Calculated properties

Rb3BP2 (C2/c) by r2SCAN+rVV10 -> average volume per atom 31.8 A^3/atom; vs experiment: volume = 32.33 Å³/atom (diffraction)
Li2HgNiF6 (P21/c) by r2SCAN+U -> theoretical band gap E_g 2.64 eV
HfFe4B2 (P42/mnm) by r2SCAN -> hafnium 5d occupation number per atom 3.1, occupied Hf 5d band center relative to the Fermi level -3.00 eV, iron 3d occupation number per atom 6.7, occupied Fe 3d band center relative to the Fermi level -2.75 eV, boron 2p occupation number per atom 2.8, occupied B 2p band center relative to the Fermi level -3.90 eV
Sc2RhGeSi (C2/m) by r2SCAN -> zz component of the Rh electric-field-gradient tensor in its principal axis system 4.14 ×10²¹ V/m², quadrupole asymmetry parameter for rhodium 0.21, zz component of the Ge electric-field-gradient tensor in its principal axis system 9.20 ×10²¹ V/m², quadrupole asymmetry parameter for germanium 0.36, Ge quadrupolar coupling magnitude 43.6 MHz, highest pure quadrupole resonance frequency of germanium 7.19 MHz
Y6BiP3S2 (C2/m) by r2SCAN -> real dielectric function ε_1(633 nm) 5.7, ε″(633 nm) 4.6
FeCoRhPt (I-4m2) by r2SCAN -> incompressibility 209 GPa
Zr6In2C (P4/mmm) by r2SCAN -> unscreened intraband plasma energy 2.81 eV, energy of the lowest plasmon mode 15.98 eV, solar absorptance α_s (opaque) 46 %, luminous transmittance of a 10 nm thick film 21 %, width of the hyperbolic region 0.00 eV, average imaginary part of the interband relative permittivity (800–2500 nm) 31
Co2Pt2GeSi (P4mm) by r2SCAN -> plasma frequency 3.36 eV, root-mean-square Fermi velocity 3.39 ×10⁵ m/s, ρ_0 × λ 16.4 ×10⁻¹⁶ Ω m², lowest Drude plasma frequency 2.95 eV, maximum plasma frequency 3.55 eV, ρ_0λ along the best axis 14.1 ×10⁻¹⁶ Ω m²
CuIn (Cmcm) by r2SCAN -> Cu 3d PDOS at E_F (states/eV/Cu atom) 0.079, In 5s PDOS at E_F (states/eV/In atom) 0.11, In 5p PDOS at E_F (states/eV/In atom) 0.34
RbCrSnSe4 (Pm) by r2SCAN+rVV10 -> average volume per atom 28.9 A^3/atom
kaliochalcite (KCu2H3S2O10) by r2SCAN -> C44 34.2 GPa, C55 40.7 GPa, C66 30.6 GPa, C15 27.8 GPa, C25 0.3 GPa, C35 7.3 GPa
ScPt2In2 (Pmmn) by r2SCAN -> D(E_F) with spin-orbit interaction 0.44 per eV per atom
Sr2AgO2F2 (I4/mmm) by r2SCAN -> density of states at the Fermi level 0.077 per eV per atom
Ag3B5O9 (P212121) by r2SCAN -> bulk modulus divided by modulus of rigidity 1.71, speed of sound (longitudinal) 5.39 km/s, speed of sound (transverse waves) 3.09 km/s, mean acoustic wave velocity 3.43 km/s, Debye temperature θ_D 470 K, minimum lattice thermal conductivity 1.4 W/mK
CsTlCeCl6 (P-31c) by r2SCAN+rVV10 shifted to the HSE06 gap -> n_∞ 1.77, high-frequency dielectric constant 3.15, refractive index at a wavelength of 589 nm 1.87, static electronic birefringence 0.075, refractive-index anisotropy at 589 nm 0.121, lowest photon energy with direct absorption coefficient α_dir ≥ 1 μm⁻¹ 2.76 eV
Pd2ZrSb (P63/mmc) by r2SCAN -> Pd 4d PDOS at E_F (states/eV/Pd atom) 0.32, Zr 4d PDOS at E_F (states/eV/Zr atom) 1.06, Sb 5s PDOS at E_F (states/eV/Sb atom) 0.030, Sb 5p PDOS at E_F (states/eV/Sb atom) 0.44